First-principles data

r²SCAN gives K3ScCl6 (Fm-3m) a volume of 31 Å³/atom.
GGA-PBEsol predicts that InGaSTe (Fmmm) has a volume of 25 Å³/atom.
Measurements on BP (F-43m) find a volume of 11.68 Å³/atom (diffraction). GFN1-xTB (tight binding) gives BP (boron phosphide) (P-6m2) a volume of 16 Å³/atom.
MACE-MPA-0 (machine-learned potential) gives InLiO (P4/mmm) a volume of 14 Å³/atom.
MACE-MPA-0 (machine-learned potential) predicts that Sn2Te3S (R-3m) has a volume of 32 Å³/atom.
PBE+U gives GdMn4Zn8 (I4/mmm) a volume of 16 Å³/atom.
Measurements on CoPt (P4/mmm) at ambient pressure find a volume of 13.34 Å³/atom (diffraction). GGA-PBE predicts that L11 CoPt (R-3m) (pressurized to 12 GPa) has a volume of 13 Å³/atom.
PET-OMat-S (machine-learned potential) gives In3GaTe2Se2 (F222) a volume of 30 Å³/atom.